First-principles data

Measurements on GeI2 (P-3m1) find a band gap of 2.59 eV (optical measurement). HSE06, corrected for spin-orbit coupling predicts that CdI2-type GeI₂ in P3̄m1, no. 164 has a theoretical smallest direct band-gap energy Eg,dir of 2.75 eV.